r2SCANh run on monoclinic tin selenohypodiphosphate (Sn2P2Se6) [#14] finished: computed minimum vertical gap between the valence and conduction bands = 2.18 eV; vs measured: band gap = 1.73 eV (single crystal)
BLYP run on hexagonal SnIrZr [#190] finished: V/N = 20.4 Å³ per atom; vs measured: SnIrZr (P-62m): volume = 18.88 Å³/atom (diffraction)
SCAN run on LuAg2 [I4/mmm] finished: V/N = 19.6 Å³ per atom
LAK run on chalcopyrite CdSnAs2 [I-42d] finished: modulus of elasticity in shear (isotropic) = 26.2 GPa, Young's modulus (isotropic average) = 66.7 GPa, Poisson's ratio of a randomly oriented polycrystal = 0.274, elastic modulus C11 = 73.7 GPa, elastic modulus C12 = 37.0 GPa, elastic modulus C13 = 37.8 GPa; vs measured: Young's modulus = 75.3 GPa
vdW-DF3-opt2 run on L12 Fe3Pt [Pm-3m] finished: magnetization M = 2.08 μB/atom; vs measured: saturation moment per atom = 2.2 μB (Cu3Au (L1_2) type, ordered, extrapolated to 0 K, magnetization)
LAK run on TlCuSe2 [I-42d] finished: computed bandgap energy = 0.00 eV
LAK run on Pb4FeSb6S14 [P21/c] (remark: it relaxed far from the starting structure; in its own antiferromagnetic order) finished: magnetization M = 0.00 μB/atom
revPBE run on orthorhombic Gd211 (BaGd2CuO5) [#62] finished: ε∞ = 6.46
B3LYP run on rhombohedral titanium trifluoride finished: V/N = 15.6 Å³ per atom; vs measured: volume = 14.53 Å³/atom (diffraction)
PBE run on tolbachite (copper(II) chloride) [#12] (remark: in its own antiferromagnetic order) finished: magnetization M = 0.00 μB/atom
HSEsol run on C40 chromium disilicide [#180] finished: unit cell dimension a = 4.324 Å, cell parameter along the c axis = 6.249 Å; vs measured: a = 4.428, c = 6.369 Å (hexagonal C40)
HSE06 run on monticellite (calcium magnesium orthosilicate) [#62] finished: modulus of elasticity in shear (isotropic) = 58.8 GPa, Young's modulus (isotropic average) = 149 GPa, Poisson's ratio of a randomly oriented polycrystal = 0.269, elastic modulus C11 = 156 GPa, elastic modulus C12 = 76.4 GPa, elastic modulus C13 = 59.0 GPa; vs measured: shear modulus = 55.2 GPa (monticellite (olivine), single crystal, 298 K, isotropic average)
vdW-DF2 run on B2 RuSc [#221] finished: ΔHf = -0.67 eV/atom; vs measured: formation enthalpy = -89 kJ/mol (give or take 0.023, by direct synthesis calorimetry)
BEEF-vdW run on orthorhombic Re2P [#62] finished: elastic modulus C33 = 496 GPa, elastic modulus C44 = 210 GPa, elastic modulus C66 = 175 GPa
HSE06 run on CaSnSiO5 [C2/c] finished: computed minimum vertical gap between the valence and conduction bands = 5.46 eV
RPBE run on cubic ytterbium telluride (YbTe) [#225] finished: elastic modulus C33 = 82.4 GPa, elastic modulus C44 = 18.2 GPa, elastic modulus C66 = 18.2 GPa
r2SCAN+rVV10 run on anti-ReO3 copper nitride finished: V/N = 13.4 Å³ per atom; vs measured: volume = 13.87 Å³/atom (diffraction)
r2SCANh run on monoclinic lanthanum vanadate (remark: without LO-TO splitting) finished: highest-frequency Γ mode without LO–TO splitting = 914 cm-1; vs measured: highest zone-centre phonon = 882 cm⁻¹ (single crystal, polarized Raman)
HSE06+D3 run on orthorhombic sodium manganese trifluoride (NaMnF3) [#62] finished: computed minimum vertical gap between the valence and conduction bands = 5.06 eV
revPBE+D3 run on monoclinic Ta2Rb3AsS11 [#9] finished: ΔHf = -0.89 eV/atom
r2SCAN+D3 run on rock-salt europium telluride finished: modulus of elasticity in shear (isotropic) = 26.5 GPa, Young's modulus (isotropic average) = 64.3 GPa, Poisson's ratio of a randomly oriented polycrystal = 0.212, elastic modulus C11 = 102 GPa, elastic modulus C12 = 4.7 GPa, elastic modulus C13 = 4.7 GPa; vs measured: C11 = 93.6 GPa (77.6 K), C12 = 6.7 GPa (77.6 K)
HSE06 run on tetragonal diplatinum silicide finished: V/N = 15.3 Å³ per atom; vs measured: volume = 15.49 Å³/atom (diffraction)
B3LYP run on C [Fd-3m] finished: static dielectric constant κ = 5.5; vs measured: static permittivity = 5.7 (diamond, dc)
BLYP run on monoclinic lanthanum dititanate (La2Ti2O7) [#4] finished: ε∞ = 5.26
PBEsol run on cubic nickel chromite (NiCr2O4) [#227] finished: unit cell dimension a = 8.188 Å; vs measured: a = 8.316 Å (spinel, polycrystal, 298 K, x-ray diffraction)
rVV10 run on covellite copper(II) sulfide finished: V/N = 17.6 Å³ per atom; vs measured: volume = 17.04 Å³/atom (diffraction)
B3LYP run on orthorhombic CsPbBr3 [Pnma] finished: ε∞ = 3.70
r2SCAN run on hexagonal phosphorus pentoxide finished: ΔHf = -2.08 eV/atom; vs measured: formation enthalpy = -713.2 kcal/mol (hexagonal (H form), 298 K)
BEEF-vdW run on L21 AlNbNi2 finished: unit cell dimension a = 6.013 Å; vs measured: a = 5.976 Å (experimental value quoted from da Rocha et al.)
SCAN run on tetragonal cadmium telluromolybdate (CdMoTeO6) [#113] finished: unit cell dimension a = 5.270 Å, cell parameter along the c axis = 9.075 Å; vs measured: a = 5.284 Å (tetragonal)
r2SCAN0 run on EuAuSb [P63/mmc] finished: V/N = 27.4 Å³ per atom; vs measured: volume = 26.70 Å³/atom (diffraction)
r2SCAN+D3 run on monoclinic SnGa4S7 [#7] finished: computed minimum vertical gap between the valence and conduction bands = 3.02 eV; vs measured: band gap = 3.1 eV